* Ti2SiGe in Cmmm: r2SCAN-L volume 15.3 A^3/atom
* Ta3MoC4 in Pmmm: HSE06 hybrid DFT volume 10.8 A^3/atom
* Zr3Ga in Pmmn: r2SCAN+SOC volume 20.9 A^3/atom
* Na2BaSnCl6 in R3: r2SCAN+rVV10 volume 28.0 A^3/atom
* MoB2 in I41/amd: MACE-MPA-0 (machine-learned potential) volume 8.7 A^3/atom; vs experiment: MoB2 (P6/mmm): volume 8.27 Å³/atom (diffraction)
* Rh2AuAl in P4/mmm: r2SCAN meta-GGA volume 14.6 A^3/atom
* In2AlPSb2 in P1: r2SCAN0+SOC volume 29.2 A^3/atom
* Ni2CuAl3 in Cmmm: GGA-PBEsol volume 12.1 A^3/atom